Simulation summary

formula & symmetry & method & remark & result & measured \\
\hline
SnCdNa$_{2}$S$_{4}$ & C2 & MS2 & - & energy of formation -0.9 eV/atom & - \\
Ni$_{12}$LaB$_{6}$ & Cmc2$_{1}$ & r²SCAN+D4 & - & volume 10 Å³/atom & volume = 10.37 Å³/atom (diffraction) \\
cubic BAs & F$\bar{4}$3m & B3LYP & - & calculated least direct gap 4.54 eV & smallest direct gap = 4.12 eV (298 K, ellipsometry) \\
Ga$_{2}$Ru & Fddd & r2SCAN meta-GGA & - & lattice constant a 4.726 Å; lattice constant b 8.186 Å; lattice constant c 8.682 Å & a = 8.19, c = 8.712 Å (orthorhombic TiSi2 type, ceramic, powder XRD, on the paper's own axes) \\
calciotantite (Ta$_{4}$CaO$_{11}$) & - & r²SCAN+rVV10 & - & energy of formation -3.3 eV/atom & - \\
γ′-AlNi$_{3}$ & Pm$\bar{3}$m & r²SCAN+D3 & - & net moment 0.2 μB/atom & net moment = 0.0563 μB/atom (at a low temperature) \\
orthorhombic LaFeO3 & Pnma & HSE06 hybrid DFT & in its own antiferromagnetic order & net moment 0.0 μB/atom & saturation moment per atom = 0.0088 μB (orthorhombic perovskite, single crystal, in a saturating field, weak ferromagnetic moment of canted antiferromagnet) \\
Ti$_{3}$Na$_{2}$O$_{7}$ & P2$_{1}$/m & PET-MAD, harmonic, on a structure that the potential relaxed and DFT didn't & without LO-TO splitting & top optical phonon 881 cm-1 & - \\